Benchmark for Cs5SiP3 (Pnma)

### Volume
| source | value | notes |
|---|---|---|
| r²SCAN+rVV10 | 35.77 Å³/atom | calculated |
| expt. | 36.51 Å³/atom | diffraction |